Computed values

Compound, Symmetry, Theory, Atomic volume [Å³ per atom], observed
AsTe, Fm-3m, r2SCAN+rVV10, 25, -
Sr2Se3, P-1, r2SCAN+rVV10, 30, -
Ce2Ru2Pb, Cmmm, DFT-r2SCAN, 22, -
Lu2Ru, I4/mcm, DFT-r2SCAN, 22, -
MnPtAl, P63/mmc, DFT-r2SCAN, 15, -
Sc5Ru3, P63/mcm, DFT-PBEsol, 18, -
Li3OBr, P63/mmc, DFT-r2SCAN, 16, Li3OBr (Pm-3m): volume = 13.35 Å³/atom (diffraction)
Bi5In2O12, C2/m, r2SCAN+rVV10, 14, -
AgZnInTe3, C2221, r2SCAN+rVV10, 32, -
La3Th3Si4, Amm2, DFT-r2SCAN, 27, -
RbFeP2O7, P21/c, r2SCAN+U, 14, "volume = 13.55 Å³/atom (293 K, diffraction)"
Hf3GeO8, I-42m, DFT-HSE06, 11, -
MnTaO4, P-1, r2SCAN+U, 11, -
LiSbTeO6, P-31c, DFT-r2SCAN, 12, -
BiInTe, Pnma, r2SCAN+rVV10, 35, -
Sc2C, P-3m1, DFT-r2SCAN, 18, -
V2Si2O7, P-1, r2SCAN+U, 11, -
Ca2FeH6, Fm-3m, r2SCAN+rVV10, 9, -
garnet-type Co3Al2Si3O12, -, r2SCAN+U+rVV10, 9, volume = 9.40 Å³/atom (diffraction)
LuZnFeO4, R3m, DFT-HSE06, 12, -
Fe3Ir8, C2/m, DFT-r2SCAN, 14, -
Ti2Fe4Al3, P-3m1, DFT-r2SCAN, 13, -
LiIr3, P63/mmc, DFT-r2SCAN, 13, LiIr3 (Imm2): volume = 13.57 Å³/atom (diffraction)
MgMnTi2O6, R3, r2SCAN+U, 11, -